Simulation summary

| Formula | Symmetry | System | Functional | Result | observed |
|---|---|---|---|---|---|
| CoAl2O4 spinel | - | element: Co | PBEsol+U+V | mean U by linear response 7.59 eV; mean V to the ligands by linear response 1.22 eV; d share of the valence-band top by PBEsol+U+V 15 % | - |
| CuAg3Au2 | C2/m | (310) surface | r2SCAN | work function 4.67 eV | - |
| CePt3 | Pm-3m | - | r2SCAN | density 16.90 g/cm³; energy above competing phases -34 meV/atom; cohesive energy 6.26 eV/atom; states at Fermi level 0.51 per eV per atom | - |
| MnTi2O4 | Pnnm | (101) surface | r2SCAN | surface energy 1.36 J/m2 | - |
| ordered Cs0.5Rb0.5CO2 | P21/c | - | HSE06 | computed band gap 5.97 eV | - |
| inverse spinel CdIn2S4 | Imma | - | r2SCAN | volume 23.2 Å³/atom | CdIn2S4 (Fd-3m): volume = 22.48 Å³/atom (diffraction) |
| ScZr2Ge3 | Cmcm | (113) surface | r2SCAN | surface energy 1.21 J/m2 | - |
| C15 Laves phase CeIr2 | - | (100) surface | r2SCAN | work function 3.50 eV | - |
| MnCo5Ga6 | Immm | (001) surface | r2SCAN | surface energy 1.40 J/m2 | - |
| ZrNb2C2 | C2/m | neutral C vacancy, C-rich | r2SCAN | defect formation energy 2.05 eV | - |
| CaSn3F12 | P1 | - | HSE06 | computed band gap 4.70 eV | - |
| Yb2NiZnSn2 | Pmc21 | (011) surface | r2SCAN | adsorption energy of H by r2SCAN -0.78 eV; adsorption energy of NH2 by r2SCAN -1.19 eV; adsorption energy of H less that of NH2 by r2SCAN 0.41 eV | - |
| Sc4AsSe3 | I4/mmm | - | r2SCAN | surface energy of the lowest termination of the easiest face 0.48 J/m²; work function of the lowest termination of the easiest face 2.97 eV | - |
| LuNi3B2 | Cmmm | - | r2SCAN | energy of formation -0.52 eV/atom | - |
| MnTi3O6 | R3 | - | r2SCAN | net moment 0.30 μB/atom | - |
| Nb3Ge5As | C2 | (20-1) surface | r²SCAN+rVV10 | surface energy 1.47 J/m2 | - |
| SrLaPt6P2 | P4mm | - | r2SCAN | bulk modulus 156 GPa | - |
| ZnIr2S4 | Pnma | - | r2SCAN | energy of formation -0.53 eV/atom | - |
| LiCa2Rh2 | Immm | neutral vacancy on the Ca sublattice (V_Ca) | r2SCAN | change of the net moment by a vacancy 0.04 μB | - |
| ordered In0.25Ga0.75Te | P2/m | - | r²SCAN+rVV10 | energy of formation -0.41 eV/atom | - |
| Ir3Sn7 | Im-3m | (321) surface | r2SCAN | surface energy 0.86 J/m2 | - |
| Ti4Ta5W4Al3 | Fm-3m | - | PBEsol | energy of formation -0.12 eV/atom | - |
| Ni4Cu2Be3Si3 | P21 | - | r2SCAN | volume 10.3 Å³/atom | - |
| Li3Mg2Be2Al3S10 | P21 | - | r2SCAN | volume 19.4 Å³/atom | - |
| Na3As | P63cm | - | r²SCAN+rVV10 | density 2.45 g/cm³; energy above competing phases -240 meV/atom; cohesive energy 2.16 eV/atom | Na3As (hexagonal, P63/mmc): density = 2.328 g/cm³ |
| pre-perovskite PbTiO3 | I4/m | (130) surface | r2SCAN | surface energy 0.50 J/m2 | - |
| InAlS3 | P31c | - | r²SCAN+rVV10 | volume 22.6 Å³/atom | - |
| MgPt2Al | Fm-3m | (211) surface | r2SCAN | work function 4.13 eV | - |
| half-Heusler ScRhTe | - | - | HSE06 | computed least direct gap 0.99 eV; computed band gap with spin-orbit coupling 0.91 eV | - |
| Ti3SiB4 | P63/mmc | - | r2SCAN | energy of formation -0.97 eV/atom | - |
| TaNi | Cmcm | - | r2SCAN | shear modulus 67 GPa; Young's modulus 183 GPa | - |
| rocksalt ZrN | - | - | r2SCAN | mean surface energy of the equilibrium shape 1.62 J/m²; share of the equilibrium shape on its main form of face 93 %; flatness of the equilibrium shape 1; elongation of the equilibrium shape 1; sphericity of the equilibrium shape 0.82; formation energy of a 5 nm particle -1.764 eV per atom | - |